Simulation summary

Crystal, Symmetry, Case, Theory, Remark, Result, measured
MgGa2Te4, Ama2, -, PET-OMat-S (machine-learned potential), -, energy of formation -0.46 eV per atom, -
NiCo5, Cmmm, +1.6% uniaxial strain along [100], r2SCAN+rVV10, -, "density of states within about 0.2 eV of the Fermi level 0.872 states/eV per atom; spin polarisation near the Fermi level -70.15 %; largest spin moment on one atom 1.956 μB; energy relative to the unstrained cell 0.961 meV/atom; uniaxial stress, positive in tension 2.043 GPa", -
Pb3ZrTi2O9, Pm, -, r²SCAN, -, energy of formation -2.63 eV per atom, -
Sc2GeO4, R-3m, at 3 GPa, PET-MAD-S 1.6 (machine-learned potential), -, volume 12.4 Å³ per atom, -
W4Te7S, Pm, -1.5% biaxial strain in the (001) plane, r2SCAN+D3(BJ), -, volume 24.7 Å³ per atom, -
CdZn2S3, Cmc2_1, -, RS-DDH, -, calculated band gap 3.12 eV, -
BaNiGa2, Cmcm, +1.12% shear strain between [001] and [010], GGA-PBEsol, -, density of states within about 0.2 eV of the Fermi level 0.598 states/eV per atom; energy relative to the unstrained cell 0.193 meV/atom; shear stress 0.265 GPa, -
SnVS2Se2, Pm, +3% biaxial strain in the (100) plane, r2SCAN+rVV10, -, density of states within about 0.2 eV of the Fermi level 0.457 states/eV per atom; spin polarisation near the Fermi level 54.30 %; largest spin moment on one atom 1.245 μB, -
zirconium(IV) telluride, R-3m, -, r2SCAN+D3(BJ), -, lattice constant a 3.986 Å; lattice constant c 20.91 Å; density 6.000 g/cm³; mean distance to the nearest neighbour 2.904 Å, ZrTe2 (P-3m1): density 6.38 g/cm³
Ca2Fe2Ge2N, C2/m, -, MACE-MPA-0 (machine-learned potential), -, bulk modulus 63 GPa, -
Sn4Pt, Ccce, +1% uniaxial strain along [100], LAK, -, volume 25.8 Å³ per atom, unstrained Sn4Pt (Ccce): volume 23.39 Å³/atom (diffraction)
SnZnSe, P3m1, -, r2SCAN+SOC, -, density of states within about 0.2 eV of the Fermi level 0.328 states/eV per atom; mean Fermi velocity 8.416 10⁵ m/s, -
MnFe2Ni, P4/mmm, -, MACE-MPA-0 (machine-learned potential), -, bulk modulus 153 GPa, -
Al2B4N3As3, Amm2, -, HSE12s+SOC, -, calculated smallest direct gap 1.399 eV, -
Pb4Ni3Pt2, P3m1, -, MS-B86bl, -, density of states within about 0.2 eV of the Fermi level 0.515 states/eV per atom, -
Ga3InSe4Te2, Cm, -, PET-OMAD-S+D3(BJ) (machine-learned potential), -, volume 26.0 Å³ per atom, -
cubic strontium titanium oxide, Pm-3m, +1.5% shear strain between [001] and [110], GGA-PBEsol, -, mean electron mass 0.56 electron masses, "SrTiO3 (Pm-3m): electron mass 1.3 m_e (density-of-states, degenerate n-type, Schottky barrier tunnelling)"
Cu4AgDy, F-43m, -1% biaxial strain in the (111) plane, GGA-PBEsol, -, lattice constant a 7.007 Å; density 10.13 g/cm³; mean distance to the nearest neighbour 2.597 Å; shortest distance from Ag to its first shell of neighbours 2.888 Å; longest distance from Ag to its first shell of neighbours 3.064 Å; strain normal to the (111) plane 1.007 %, "unstrained Cu4AgDy (AuBe5 type, F-43m): a = 7.112 Å (powder, X-ray diffraction)"
Ga3InN4, R3m, -, GGA-PBEsol, -, shear modulus (Hill average) 85.10 GPa; Young's modulus (Hill average) 218.6 GPa; elastic constant C11 301.9 GPa; elastic constant C12 105.3 GPa; elastic constant C13 87.09 GPa, -
NiOF3, C2/m, -, r²SCAN, -, largest spin moment on one atom 2.047 μB, -
SbGaO3, Pnma, -, GGA-PBEsol, -, onset of strong absorption (10 per μm) 2.597 eV; reflectance at 589 nm 26.65 %; refractive index at 589 nm 3.134; extinction coefficient at 589 nm 0.018; refractive index at 193 nm 2.067; extinction coefficient at 193 nm 1.733, -
Sn2In6Ag2AuCu5, Fmm2, "+2.4% biaxial strain in the (010) plane, other dimensions held", GGA-PBEsol, doubtful, density of states within about 0.4 eV of the Fermi level 0.315 states/eV per atom; energy relative to the unstrained cell 10.66 meV/atom, -
MnTiO3, R3c, -0.8% biaxial strain in the (0001) plane, GGA-PBEsol, -, calculated band gap 0.73 eV, -
AlMoIrRh, Pmmm, -, PET-OMat-S (machine-learned potential), without LO-TO splitting, top optical phonon 301 cm⁻¹, -
In4Ti5, I4/mmm, -, MACE-MPA-0 (machine-learned potential), -, volume 19.4 Å³ per atom, -
V2SiN2S2, P-6m2, -, r²SCAN, -, volume 11.5 Å³ per atom, -
In3AlP2Sb2, Pm, -, SevenNet-l3i5 (machine-learned potential), -, elastic Debye temperature 219.2 K, -
CdBaCs2As2, I4mm, -, HSE, -, calculated band gap 0.95 eV, -
ZnSrC2O6, R-3, -, GGA-PBEsol, -, bulk modulus 93 GPa, -
cubic perovskite MoPbO3, Pm-3m, -, r²SCAN, -, reflectance at 589 nm 51.77 %; refractive index at 589 nm 1.227; extinction coefficient at 589 nm 2.284; refractive index at 193 nm 2.341; extinction coefficient at 193 nm 1.336, -
Lu2Sr3O5Te, P4/mmm, on the lattice of Sr3Sc2O5Te, SevenNet-l3i5 (machine-learned potential), -, elastic constant C11 68.03 GPa; elastic constant C12 218.6 GPa; elastic constant C13 71.14 GPa; elastic constant C33 103.7 GPa; elastic constant C44 27.84 GPa, -
MoNbZr2S8, Imm2, -, r2SCAN+D3(BJ)-ATM, -, density of states within about 0.4 eV of the Fermi level 0.282 states/eV per atom, -